First-principles data

compound  symmetry  system  experiment  theory  remark  result
Cu5 Ni1 Pt2  R3m  (11-20) slab, 5.3-Å-thick slab  -  optB88-vdW  doubtful: it includes the strain energy of another functional's geometry  surface energy 2.1 J/m2
In3Se  R-3m  (10-10) surface, 5.7 Å film  -  PBEsol  -  surface energy 0.4 J/m2
Co2 Mn1  Fd-3m  Fe replacing Mn, sublattice concentration 1/8  -  MVS  -  density of states within about 0.4 eV of the Fermi level 0.807 states/eV per atom; spin polarisation near the Fermi level -66.41 %; net spin moment of the cell 57.98 μB; largest spin moment on one atom 3.630 μB
Au1 Pt2 Sc3  P4/mmm  neutral Pt vacancy, supercell of 24 atoms  -  r2SCAN+SOC  doubtful: the average over energy may be far from the value at the Fermi level itself, and can even change the other way  density of states within about 0.4 eV of the Fermi level 0.618 states/eV per atom
C3 Nb2 Ti2  C2/m  -  -  v2-sregTM  -  density of states within about 0.2 eV of the Fermi level 0.382 states/eV per atom
Ag1 Al4 Cu1  P3m1  (11-20) slab, 7.1-Å-thick slab  -  r2SCAN+rVV10  doubtful  work function 4.2 eV
β-Mn2V2O7  C2/m  -  -  PBEsol+U  -  net moment 0.9 μB/atom
monoclinic Ba2BiSbO6  -  (010) slab, 12.0-Å-thick slab  -  HSE06  -  calculated smallest direct gap 2.785 eV
As1 Ba1 H1 Mg1  P4/nmm  neutral H self-interstitial, supercell of 32 atoms  -  PBEsol  -  calculated widest gap near the Fermi level 0.432 eV; calculated gap between filled and empty levels 0.000 eV
HfTi3C2N2  R3m  (11-20) surface, 6.1 Å film  -  HSE06  doubtful: it includes the strain energy of another functional's geometry  surface energy 3.3 J/m2
Ta  Im-3m  -  volume 18.01 Å³/atom (diffraction)  r2SCAN  -  volume 18 Å³/atom
Ga1 Nb1 Pd1  I4mm  -  -  optB86b-vdW  doubtful: it includes the strain energy of another functional's geometry  energy of formation -0.5 eV/atom
As2 Bi1 Lu1 Sb1 Y3  Pm  -  -  r2SCAN  -  density 7.057 g/cm³; mean distance to the nearest neighbour 2.951 Å; lattice constant a 7.328 Å; lattice constant b 4.230 Å; lattice constant c 7.416 Å; β of the conventional cell 109.2 °
Hf2TlC  P63/mmc  (10-10) surface, 14.3 Å film  -  HSE06  doubtful: it includes the strain energy of another functional's geometry  surface energy 2.5 J/m2
Hf1 Mg1 Pd1 Zr1  P4mm  (110) slab, 11.5-Å-thick slab  -  HISS  -  work function 3.9 eV
Pt2Cu13  P-1  (010) surface, 10.7 Å film  -  r2SCAN+SOC  -  density of states within about 0.2 eV of the Fermi level 0.366 states/eV per atom